Computed values

[r2SCAN+rVV10] In2Si2O7 (C2/m): elongation of the equilibrium morphology = 1.08, particle flatness (Wulff model) = 1.23, fractional area of the dominant set of symmetry-equivalent faces on the Wulff polyhedron = 47 %, weighted surface energy of the Wulff shape = 1.37 J/m^2, energy of formation for a particle 5 nanometres in size = -2.428 eV atom⁻¹, sphericity of the equilibrium crystal shape = 0.916
[r²SCAN] CsCl-type CuSc, (110) facet: workfunction = 3.6 eV
[HSE06] ordered Hf0.5Zr0.5O2 (P-4m2), carriers: electrons: HSE06 conduction-band effective mass in the light-mass direction = 0.72 mₑ, maximum eigenvalue of the electron effective mass tensor at the HSE06 level = 2.42 mₑ, assured conduction-band density of states effective mass at the HSE06 level = 1.02 mₑ, HSE06 conduction-band complexity factor = 1.1, assured N_v*K* for electrons (HSE06) = 1.1, smallest HSE06 direct gap between the first and second conduction bands near the band edge = 0.22 eV
[PBEsol] InRh2La2 (C2/c), compare: mixture: PBEsol equilibrium volume = 22.74 Å3/atom, E_form at the PBEsol level = -0.690 eV atom⁻¹
[r²SCAN] Hf7SiO16 (P1): separation between the STH level and the top of the valence band = 2.31 eV, STH binding energy = 0.951 eV
[r²SCAN] Al5Sr3 (P63/mmc): V/N = 26 Å3/atom
[vdW-DF3-opt2] SnZrTe4 (Cmc21): density = 6.36 g/cm³
[r2SCAN+rVV10] Cu2PbS2 (Pnma), (100) facet (remark: perhaps lowered by a distortion): surface energy σ = 0.6 J/m^2
[r2SCAN+rVV10] Tl2AuLa (I4/mmm): magnetic moment = 0.0 μB/atom
[r2SCAN+rVV10] Mg2P2Se6 (C2/m): V/N = 24 Å3/atom; vs experimental value: Mg2P2Se6 (R-3): volume 23.91 Å³/atom (diffraction)
[r2SCAN+rVV10] BiAsTe3 (P21/m): bulk modulus B_0 = 30 GPa
[r²SCAN] TiScAs (I4/mmm): ΔH_f = -1.1 eV atom⁻¹